Compound; Symmetry; Case; measured; Method; Remark; Highest optical phonon frequency at Γ [cm-1]
orthorhombic cobalt monoboride; #63; -; -; MACE-MPA-0 (machine-learned potential); without LO-TO splitting; 671
tetragonal Cs5AgCl4; #139; +1.6% [001] uniaxial strain; -; DFT-r2SCAN; without LO-TO splitting; 127
cubic NiAg3; #221; -; -; DFT-PBEsol; without LO-TO splitting; 203
rhombohedral BaB2GeO6; #148; uniaxially strained by +1.5% along [0001], zero transverse strain; -; DFT-r2SCAN; without LO-TO splitting; 1231
γ-germanium telluride; -; -; GeTe (rhombohedral, R3m): highest zone-centre phonon = 122 cm⁻¹ (A1 mode, Raman); r2SCAN+rVV10; "doubtful: a label or description may not fit the structure that was computed; without LO-TO splitting"; 155
Ti2CuPd5; I4/mmm; -3.6% biaxial strain in the (001) plane; -; EAM (force field); without LO-TO splitting; 291
tetragonal NaMnSb; #129; -; -; MACE-MPA-0 (machine-learned potential); "not the ground state; without LO-TO splitting"; 178
rhombohedral LaCu2Al; #166; -; -; DFT-PBEsol; without LO-TO splitting; 323
hexagonal MgZnSSe; #186; -; -; DFT-r2SCAN; without LO-TO splitting; 365
cubic MgPtCuTl; #216; -; -; PET-OMAD-S (machine-learned potential); without LO-TO splitting; 236
Hf2TiZr6Ag3; Cmmm; -; -; DFT-r2SCAN; without LO-TO splitting; 206
K2PdF3Cl; Amm2; -; -; r2SCAN+D3(BJ)-ATM; without LO-TO splitting; 518
rhombohedral CaZnAsCl; #166; -; -; r2SCAN+D3(BJ); without LO-TO splitting; 280
ZnI2; P-3m1; -; -; DFT (LDA); without LO-TO splitting; 164
tetragonal In3BP4; #115; -; -; DFT-PBEsol; without LO-TO splitting; 585
monoclinic Ga2Al2N3Sb; #5; -; -; DFT-r2SCAN; without LO-TO splitting; 624
monoclinic Cu2ZnAl2Se5; #8; -; -; MACE-MPA-0 (machine-learned potential); without LO-TO splitting; 371
tetragonal Zr2AgAl; #123; +0.5% [110] uniaxial strain; -; DFT-HSE06; without LO-TO splitting; 298
orthorhombic aluminum monosulfide; #58; -; -; DFT-r2SCAN; without LO-TO splitting; 505
tetragonal Zr3GeO8; #121; sheared by +2.25% between the [001] and [110] axes; -; DFT-r2SCAN; without LO-TO splitting; 765
tetragonal Cs2SeF2Cl4; #139; -; -; PET-MAD-S 1.6 (machine-learned potential); without LO-TO splitting; 433
InBiO4; P2/c; -; -; DFT-r2SCAN; without LO-TO splitting; 666
orthorhombic In3AsSb2; #44; -; -; DFT-r2SCAN; without LO-TO splitting; 209
Au2HgSiS3Te; Cm; +2.25% biaxial strain in the (001) plane; -; DFT-PBEsol; without LO-TO splitting; 495
rhombohedral Cd6S3Se2Te; #160; -; -; PET-OMat-S (machine-learned potential); without LO-TO splitting; 274
Cu3Au-type PtNi3; -; (001)-plane biaxial strain: +0.5%; -; MEAM (force field); without LO-TO splitting; 276
gahnite (zinc aluminate); -; -2.25% [110] uniaxial strain; unstrained ZnAl2O4 (Fd-3m): highest zone-centre phonon = 758 cm⁻¹ (single crystal, Raman); DFT-PBEsol; without LO-TO splitting; 761
rhombohedral In7P4As3; #160; -; -; PET-OMAD-S (machine-learned potential); without LO-TO splitting; 320
cubic InNiSn; #216; -; -; PET-OMat-S (machine-learned potential); without LO-TO splitting; 164
AgCuIn2Te4; I-4; -; -; DFT-r2SCAN; without LO-TO splitting; 170
Ta3ZrC4; Pmmm; -; -; PET-MAD-S 1.6 (machine-learned potential); without LO-TO splitting; 639
orthorhombic gallium(III) sulfide; #44; (001)-plane biaxial strain: +1%; unstrained Ga2S3 (Cc): highest zone-centre phonon = 407 cm⁻¹ (powder, Raman scattering); DFT-PBEsol; without LO-TO splitting; 392